Simulation summary

With HSE06@PBE, we obtain for the (100) face of HfO2 (P42/nmc, No. 137) (film thickness 5.4 Å) a calculated smallest direct gap of 4.291 eV. In experiments on bulk HfO2 (monoclinic, P21/c), the smallest direct gap is 5.61 eV (powder, 300 K, diffuse reflectance).

With r2SCAN, we obtain for the (11-20) face of Ga5N2P2As (R3m, No. 160) (film thickness 3.6 Å) a calculated smallest direct gap of 2.582 eV.